Calculated properties

We ran GGA-PBEsol on a neutral Mg-on-Zn antisite in Mg2ZnO3 (P-3m1) (24-atom cell, from the pure elements) and found that its formation energy is -2.92 eV. When the (11-20) ilmenite magnesium metastannate surface (film thickness 10.6 Å) is calculated with GGA-PBEsol, the ionization energy is 6.81 eV. When C substituting for N in MoN (P63/mmc) (1 in 16) is calculated with r²SCAN, the density of states N(E) averaged over approximately EF ± 0.4 eV is 0.369 states/eV per atom. We ran PET-MAD-S 1.6+D3(BJ) (machine-learned potential) on monoclinic Ge4SnSiN8 (Pm) and found that its average volume per atom is 12.5 Å^3/atom. We ran RPBE on the (11-20) hexagonal ZnLa2P2Te surface (P-6m2) (film thickness 4.6 Å) and found that its EA is 3.30 eV. We ran RPBE on Sb substituting for Mo in NbMoS2Se2 (P3m1) (1 in 4) (remark: doubtful: it includes the strain energy of another functional's geometry) and found that its substitution energy E_sub is 3.94 eV. When monoclinic KH2OBr2Cl (Pc) is calculated with GGA-PBEsol, the crystallographic density Dx is 2.712 g/cm3, the average nearest-neighbor distance is 1.813 Å, the lattice parameter a is 4.323 Å, the unit-cell edge length b is 9.522 Å, the lattice constant c is 8.412 Å and the conventional-cell β is 116.8 degrees. When a sheet of GaS (R-3m) (1 layer) is calculated with PBE+D3(BJ), the ionization energy is 6.28 eV. In experiments on GaS (P63/mmc), the ionisation energy is 6.5 eV (ultraviolet photoemission in ultrahigh vacuum). When a neutral missing Pt atom (next to 2 S and 4 Se) in monoclinic TiPt3SSe7 (Pm) (supercell size: 24 atoms, reference: pure elements) is calculated with SevenNet-l3i5 (machine-learned potential) (remark: doubtful: it includes the strain energy of another functional's geometry), the formation energy is 1.99 eV. We ran GGA-PBE on the (010) surface of SrCl2 (Pnnm) (16.6 Å film) and found that its ionization energy is 7.54 eV. When RuNiPtAl3 (C2/m) is calculated with PET-OMat-S (machine-learned potential), the bulk modulus B0 is 179 GPa. We ran SevenNet-0 (machine-learned potential) on Ba2TiNbO6 (P4/mmm) and found that its Voigt–Reuss–Hill shear modulus is 81.03 GPa, its Hill Young's modulus EH is 207.0 GPa, its C11 is 261.4 GPa, its C12 is 95.49 GPa, its C13 is 103.6 GPa and its C33 is 268.3 GPa.